Computed values

1. cubic sodium selenoantimonate: PBE calculated min. direct gap 0.98 eV
2. bismuth tantalate (space group Pnc2, orthorhombic): r²SCANh calculated min. direct gap 4.53 eV, ρ 9.22 g/cm3; vs experiment: BiTaO4 (P-1): band gap 2.77 eV (powder, UV-visible diffuse reflectance); BiTaO4 (phase not stated): density 9.149 g/cm³ (from XRD lattice parameters)
3. Hg4AsCl4 (space group C2/m): HSE06 calculated min. direct gap 2.30 eV
4. copper indium telluride (space group I-42d, tetragonal): HSEsol calculated min. direct gap 1.05 eV, calculated E_g (with SOC) 0.80 eV, ρ 6.12 g/cm3, decomposition energy (negative if stable) -66 meV atom⁻¹; vs experiment: band gap 0.94 eV (chalcopyrite, single crystal, 1.1e+17 carriers per cm³, 300 K, p-type, as-grown with slight In excess, optical absorption), band gap 0.95 eV, density 6.1 g/cm³ (chalcopyrite)
5. Rb3OI (space group Pm-3m, cubic): r²SCAN+rVV10 calculated min. direct gap 0.98 eV
6. Pt3BrCl5 (space group P1, triclinic): HSE06 calculated min. direct gap 2.78 eV
7. W3TeSe2S3 (space group Cmc21): HSE06 calculated min. direct gap 1.68 eV
8. Ag5Cu3S4 (space group Pmm2, orthorhombic): r²SCANh calculated min. direct gap 1.11 eV, ρ 6.13 g/cm3, decomposition energy (negative if stable) 28 meV atom⁻¹
9. Na2LiAlF6 (space group P21/c): HSE06 calculated min. direct gap 9.93 eV
10. CsFe(CO3)2 (space group R-3, rhombohedral): HSE06 calculated min. direct gap 3.58 eV, ρ 3.62 g/cm3
11. α-PbO2-type manganese(II) fluoride: r²SCAN calculated min. direct gap 3.18 eV; vs experiment: MnF2 (rutile, P42/mnm): band gap 9.0 eV
12. indium tantalate (space group C2/c, monoclinic): HSE06 calculated min. direct gap 4.67 eV
13. K3AlSb2O6 (space group P-3m1, trigonal): HSE06 calculated min. direct gap 4.07 eV
14. RbCuF4 (space group I4/mcm, tetragonal): HSE06 calculated min. direct gap 3.38 eV
15. Li5Mg3MoO8F (space group R3, rhombohedral): HSE06 calculated min. direct gap 4.01 eV
16. TbSF (space group Pnma, orthorhombic): PBE (remark: 4f levels left out) calculated min. direct gap 2.40 eV
17. AgMn2F6 (space group R3): r²SCAN+U calculated min. direct gap 0.69 eV
18. Pb4BiO4(PO4) (space group P-1, triclinic): HSE06+D3 calculated min. direct gap 3.52 eV, calculated E_g (with SOC) 3.37 eV, ρ 8.73 g/cm3, decomposition energy (negative if stable) -5 meV atom⁻¹
19. double perovskite barium manganese tungstate: r²SCANh calculated min. direct gap 2.76 eV, ρ 7.37 g/cm3
20. TlPbF3 (space group P4/nmm, tetragonal): r²SCAN+rVV10 calculated min. direct gap 3.67 eV
21. Cu3AsSe3 (space group R-3, rhombohedral): r²SCANh calculated min. direct gap 1.24 eV, ρ 5.84 g/cm3; vs experiment: Cu3AsSe3 (mgriite, Fd-3m): density 4.9 g/cm³ (calculated from X-ray cell)
22. NiFeOF3 (space group Pmmm, orthorhombic): r²SCAN+U calculated min. direct gap 1.02 eV
23. Y2Ti2O5Se2 (space group I4/mmm): HSE06 calculated min. direct gap 1.28 eV, ρ 4.94 g/cm3, decomposition energy (negative if stable) -13 meV atom⁻¹
24. Cs2VBr6 (space group I4/mmm, tetragonal): r²SCAN+U calculated min. direct gap 0.83 eV
25. LuZrTaO6 (space group Pmn21, orthorhombic): HSE06 calculated min. direct gap 5.32 eV
26. CsRb2As (space group Fm-3m, cubic): HSE06 calculated min. direct gap 1.64 eV
27. Y5Si3Te12 (space group P2/m, monoclinic): HSE06 calculated min. direct gap 1.45 eV
28. Na2Te (space group Fm-3m): PBE calculated min. direct gap 2.03 eV
29. Al2Te2Se (space group Imm2, orthorhombic): HSEsol calculated min. direct gap 2.60 eV, calculated E_g (with SOC) 2.49 eV, ρ 4.39 g/cm3, decomposition energy (negative if stable) 26 meV atom⁻¹
30. KAuS (space group Cmcm): HSE06 calculated min. direct gap 3.25 eV
31. Ca2AgZn2P3 (space group P63/mmc, hexagonal): HSE06 calculated min. direct gap 0.31 eV
32. Fe2(SO4)2F3 (space group P-1, triclinic): r²SCAN+U calculated min. direct gap 1.49 eV